{"compound": "monoclinic MgZn₃SeTe₃", "space_group": "Cm", "system": "(010) facet, film thickness 8.5 Å", "method": "BEEF-vdW", "ionization energy [eV]": 5.73}
{"compound": "YNi₂Zn₄", "system": "film with its surfaces parallel to the (100) planes, thickness: approx. 10 Å, indexing: ordered cell, substitution: Ag for outermost Zn", "method": "HISS", "N(E) within ~0.2 eV of E_F [states/eV per atom]": 0.518}
{"compound": "tetragonal HfSiO₄", "space_group": "I4₁md", "experiment": "HfSiO4 (I41/amd): formation enthalpy -2050 kJ/mol (powder, 298 K, drop solution calorimetry)", "method": "r²SCAN", "formation energy from the elements [eV/atom]": -3.23}
{"compound": "Ti3Fe2Al", "space_group": "P4/mmm", "system": "(101) surface, 5.6 Å film", "method": "MS0", "calculated energy band gap [eV]": 0.00}
{"compound": "L12 CrPt3", "space_group": "Pm-3m", "system": "Ta substituting for Cr, 1 in 8", "method": "r2SCAN-L", "N(E) within ~0.4 eV of E_F [states/eV per atom]": 1.034, "spin polarization near the Fermi level [%]": 50.23, "maximum site-projected spin moment [Bohr magnetons]": 3.097}
{"compound": "tetragonal YZr₂Zn", "space_group": "P4mm", "method": "GGA-PBEsol", "C13 [GPa]": 67.63, "C33 [GPa]": 99.77, "C44 [GPa]": 48.73, "Poisson's ratio from the Hill-averaged bulk and shear moduli": 0.309, "aggregate compressional wave velocity V_P [km/s]": 4.418, "transverse elastic wave velocity in the polycrystal [km/s]": 2.324}
{"compound": "orthorhombic Hf₂Ta₄Si₃Ge", "space_group": "Amm2", "method": "AM05", "remark": "doubtful: it includes the strain energy of another functional's geometry", "enthalpy of mixing ΔH_mix from the P4/mbm end members HfTa₂Si₂ and HfTa₂Ge₂ [meV atom⁻¹]": -0.268}
{"compound": "tetragonal TiNb₄Mo₅", "space_group": "P4/mmm", "method": "GGA-PBEsol", "remark": "without LO-TO splitting", "top zone-centre optical mode [1/cm]": 282}
{"compound": "Ti₆GaN", "system": "film with its surfaces parallel to the (112̄0) planes, slab thickness of about 12 Å, surface indexed in the ordered cell", "method": "GGA-PBEsol", "N(E) within ~0.2 eV of E_F [states/eV per atom]": 1.220}
{"compound": "L12 NbRu₃", "system": "Pb dopant on a Nb site, substituted fraction x = 1/8", "method": "rev-vdW-DF2", "N(E) within ~0.4 eV of E_F [states/eV per atom]": 1.161}
{"compound": "tetragonal Zr₂TaRh", "space_group": "P4/mmm", "system": "Hf dopant on a Ta site, substituted fraction x = 1/8", "method": "GGA-PBEsol", "N(E) within ~0.4 eV of E_F [states/eV per atom]": 0.901}
{"compound": "cubic NbCo₄Ag", "space_group": "F4̄3m", "method": "r²SCAN", "remark": "doubtful", "atomic orbital magnetic moment (most magnetic element) [Bohr magnetons]": 0.084}
{"compound": "2H-NbSe2", "space_group": "P63/mmc", "method": "GFN1-xTB (tight binding)", "N(E) within ~0.4 eV of E_F [states/eV per atom]": 1.127}
{"compound": "RhCo2Ni", "space_group": "P3m1", "system": "(11-20) surface, 6.4 Å film", "method": "HSE", "remark": "doubtful: it includes the strain energy of another functional's geometry", "surface formation energy [J/m^2]": 1.84}
{"compound": "tetragonal YPd₄Ga₈", "space_group": "I4/mmm", "method": "optB86b-vdW", "N(E) within ~0.4 eV of E_F [states/eV per atom]": 0.337}
{"compound": "MgGeP2", "space_group": "P-4m2", "experiment": "MgGeP2 (sphalerite, F-43m): band gap 2.0 eV", "method": "GGA-PBEsol", "calculated largest energy gap near the Fermi level [eV]": 0.204, "calculated energy gap between occupied and unoccupied states [eV]": 0.204}
{"compound": "Rb2TiCl4Br2", "space_group": "I4/mmm", "system": "(100) surface, 7.1 Å film", "method": "r2SCAN+D3(BJ)-ATM", "E_vac − E_CBM [eV]": 4.82}
{"compound": "Rb4PbBr6", "space_group": "R-3c", "system": "neutral Rb vacancy (6-fold site), 44-atom cell", "method": "LDA", "total spin magnetic moment of the cell [Bohr magnetons]": 0.990, "maximum site-projected spin moment [Bohr magnetons]": 0.072}
{"compound": "perovskite YGaO3", "space_group": "Pnma", "system": "(100) surface, 11.1 Å film", "method": "r²SCAN", "calculated energy band gap [eV]": 3.37}
{"compound": "tetragonal Rb₂TeCl₂Br₄", "space_group": "I4/m", "system": "Al dopant on a Te site, substituted fraction x = 1/4", "method": "r²SCAN", "remark": "doubtful", "ΔE_sub [eV]": -2.65}
{"compound": "orthorhombic TiV₂WN₂", "space_group": "Imm2", "system": "(100) facet, film thickness 5.9 Å", "method": "r2SCAN+SOC", "surface formation energy [J/m^2]": 2.22}
{"compound": "η2-AlCu", "system": "Pd dopant on an Al site (next to 5 Al and 6 Cu), substituted fraction x = 1/15", "method": "GGA-PBEsol", "N(E) within ~0.4 eV of E_F [states/eV per atom]": 0.230}
{"compound": "D024 TiPd₃", "space_group": "P6₃/mmc", "system": "Au dopant on a Pd site (site 1 of 2), 8.33% Au doping", "method": "r²SCAN", "unit cell dimension a [Å]": 5.518, "unit-cell parameter c [Å]": 9.076, "average distance from the dopant site to its 12 nearest neighbors [Å]": 2.779, "volume change per atom [%]": 1.235}
{"compound": "BaAu8Cu4", "space_group": "C2/m", "system": "Ag substituting for Au (14-fold site), 1 in 16", "method": "GGA-PBEsol", "unit cell dimension a [Å]": 10.54, "b-axis lattice constant [Å]": 9.112, "unit-cell parameter c [Å]": 5.274, "average distance from the dopant site to its 14 nearest neighbors [Å]": 2.979, "volume change per atom [%]": -0.026}